| formula | space group | theory | cell volume per atom [Å3/atom] | experiment |
|---|---|---|---|---|
| MoNi9Si2 | P4/mmm | r2SCAN meta-GGA | 11 | - |
| Cu₃Co₉O₁₆ | Cm | r²SCAN+U | 9 | - |
| Fr₂RbTaTe₄ | I4̄2m | r²SCAN+rVV10 | 47 | - |
| Cs₂BiPuO₆ | Fm3̄m | r²SCAN+U | 17 | - |
| Ti₆CoGe₂ | P6̄2m | r2SCAN meta-GGA | 16 | - |
| Ba₂PtO₄ | I4₁/acd | r2SCAN meta-GGA | 16 | - |
| YPtAl₃ | Pnma | r2SCAN meta-GGA | 19 | - |
| monoclinic BaBiO₃ | C2/m | r2SCAN meta-GGA | 17 | volume = 16.51 Å³/atom (diffraction) |
| C₁₆H₁₀CdN₄O₄S₂ | P1̄ | r²SCAN+rVV10 | 11 | - |
| Na₂BiScS₄ | P2/m | r2SCAN meta-GGA | 22 | - |
| Ba₂GaAsO | P2₁/m | r²SCAN+rVV10 | 27 | - |
| La8Sb3PTe4 | R-3m | r²SCAN+rVV10 | 33 | - |
| Na₂CaGeCl₆ | R3 | r²SCAN+rVV10 | 25 | - |
| La₆Rh₂N | P2₁/c | r2SCAN meta-GGA | 28 | - |
| PdBe5 | F-43m | r2SCAN meta-GGA | 9 | - |
| TlPaTeO₆ | P3̄1c | r2SCAN meta-GGA | 18 | - |